DFT results

Q: What does DFT-r2SCAN give for MnNi4Al3 (space group R-3m, #166)?
A: The shear modulus is 59 GPa and the Young's modulus is 159 GPa.

Q: What does DFT-r2SCAN give for PbB4O7 (space group Pmn21, #31)?
A: The shear modulus is 128 GPa and the Young's modulus is 303 GPa.

Task: estimate the r2SCAN+rVV10 result for Ga2AlSb3 (space group I-4m2, #119).
Answer: shear modulus 34 GPa and Young's modulus 85 GPa

Task: estimate the r2SCAN+rVV10 result for LiGdCuTe4 (space group P4/nmm, #129).
Answer: shear modulus 12 GPa and Young's modulus 32 GPa

Q: What does DFT-r2SCAN give for BaAu2As4 (space group Fddd, #70)?
A: The shear modulus is 13 GPa and the Young's modulus is 34 GPa.

Task: estimate the DFT-r2SCAN result for Mn3Al (space group Fm-3m, #225).
Answer: shear modulus 43 GPa and Young's modulus 112 GPa

Task: estimate the r2SCAN+rVV10 result for TlInS (space group P31m, #157).
Answer: shear modulus 14 GPa and Young's modulus 36 GPa

Task: estimate the r2SCAN+rVV10 result for Mg7TeBr12 (space group R-3, #148).
Answer: shear modulus 17 GPa and Young's modulus 42 GPa

Q: What does DFT-r2SCAN give for K2VS2F (space group P-3m1, #164)?
A: The shear modulus is 29 GPa and the Young's modulus is 74 GPa.

Task: estimate the r2SCAN+rVV10 result for Li2OsO4 (space group P-1, #2).
Answer: shear modulus 36 GPa and Young's modulus 94 GPa

Q: What does DFT-r2SCAN give for BaSnGe3O9 (space group P-6c2, #188)?
A: The shear modulus is 42 GPa and the Young's modulus is 111 GPa.

Task: estimate the DFT-r2SCAN result for Ti2FeRu3Rh2B2 (space group Pbam, #55).
Answer: shear modulus 133 GPa and Young's modulus 341 GPa

Q: What does DFT-r2SCAN give for Pd2Zn (space group Pnma, #62)?
A: The shear modulus is 52 GPa and the Young's modulus is 142 GPa.

Task: estimate the DFT-r2SCAN result for CdMn31N32 (space group I4/mmm, #139).
Answer: shear modulus 125 GPa and Young's modulus 313 GPa

Q: What does DFT-r2SCAN give for MgTa2Ru3 (space group P-3m1)?
A: The shear modulus is 128 GPa and the Young's modulus is 325 GPa.

Q: What does r2SCAN+rVV10 give for Hg7Cd8RuTe8S8 (space group P1, #1)?
A: The shear modulus is 13 GPa and the Young's modulus is 36 GPa.

Task: estimate the DFT-r2SCAN result for Nb3N (space group Pnma, #62).
Answer: shear modulus 99 GPa and Young's modulus 256 GPa

In experiments on Sm2Zr2O7 (Fd-3m), the shear modulus is 91 GPa (ultrasonic pulse-echo) and the Young's modulus is 231 GPa (powder).
Q: What does DFT-r2SCAN give for Sm2Zr2O7 (space group Fd-3m, #227)?
A: The shear modulus is 96 GPa and the Young's modulus is 245 GPa.

Q: What does DFT-r2SCAN give for CeTi2O6 (space group C2/m)?
A: The shear modulus is 64 GPa and the Young's modulus is 169 GPa.

Q: What does DFT-r2SCAN give for Sr3Ni4Zn4 (space group I-43m, #217)?
A: The shear modulus is 30 GPa and the Young's modulus is 80 GPa.

As measured, Ti (P63/mmc) has a shear modulus of 44.8 GPa (polycrystal, 298 K) and a Young's modulus of 116 GPa (ultrasonic pulse-echo).
Q: What does DFT-PBEsol give for alpha-Ti (space group P63/mmc)?
A: The shear modulus is 47 GPa and the Young's modulus is 125 GPa.

Q: What does DFT-r2SCAN give for Zr3Cd4 (space group I4/mmm, #139)?
A: The shear modulus is 37 GPa and the Young's modulus is 96 GPa.

Q: What does r2SCAN+rVV10 give for Th3AsN3 (space group R3m, #160)?
A: The shear modulus is 58 GPa and the Young's modulus is 153 GPa.

Q: What does DFT-r2SCAN give for Ca7AuSn16O32 (space group Cm, #8)?
A: The shear modulus is 35 GPa and the Young's modulus is 90 GPa.